First-principles data

1. NiFeBO4 (space group Pnma): r2SCAN meta-GGA average volume per atom 8.9 Å³/atom
2. HgCsCl3 (space group P3_121): r2SCAN+rVV10 ΔEf -1.50 eV/atom
3. Ni3LiO6 (space group R3): r2SCAN+U largest local moment 1.12 Bohr magnetons, μ_0M_s 0.13 T, Fermi-level spin polarization magnitude 100 %
4. BaMg4SiP2 (space group P4/mmm): r2SCAN meta-GGA net spin moment 0.00 μB per atom
5. ScAsO4 (space group I41/a): DFT (PBE) net spin moment 0.00 μB per atom
6. Ta4B2O13 (space group C2): DFT (PBE) theoretical density 5.67 g/cm3, decomposition energy (negative if stable) 44 meV per atom, cohesive energy (E_coh) 7.20 eV/atom
7. NbAgCs2Se4 (space group Fddd): r2SCAN+rVV10 average volume per atom 34.5 Å³/atom; vs measured: volume = 34.89 Å³/atom (diffraction)
8. Co2NaAs3O10 (space group P-1): r2SCAN+U largest local moment 2.62 Bohr magnetons, μ_0M_s 0.00 T, energy advantage of parallel spin alignment over the best alternative arrangement -4 meV per magnetic atom
9. double perovskite Cs2NaScCl6 (space group Fm-3m): HSE06 hybrid DFT calculated bandgap energy 5.54 eV
10. Pd2OCl2 (space group I41/amd): HSE06 hybrid DFT calculated minimum direct band gap 2.73 eV
11. Fe2NaO2N (space group P2_1): HSE06 hybrid DFT calculated minimum direct band gap 3.23 eV, theoretical density 3.87 g/cm3
12. AlYCO (space group P6_3mc): r2SCAN+D4 theoretical density 4.50 g/cm3, decomposition energy (negative if stable) 24 meV per atom
13. LuNaBr4 (space group P2/c): HSE06 hybrid DFT calculated minimum direct band gap 5.46 eV
14. CrNi4Li3O8 (space group C2/m): r2SCAN meta-GGA net spin moment 0.31 μB per atom
15. MoWCr2O8 (space group C2): r2SCAN meta-GGA largest local moment 2.95 Bohr magnetons, μ_0M_s 0.00 T, energy advantage of parallel spin alignment over the best alternative arrangement -23 meV per magnetic atom
16. Zr2HgO4F2 (space group C2/m): r2SCANh calculated bandgap energy 4.89 eV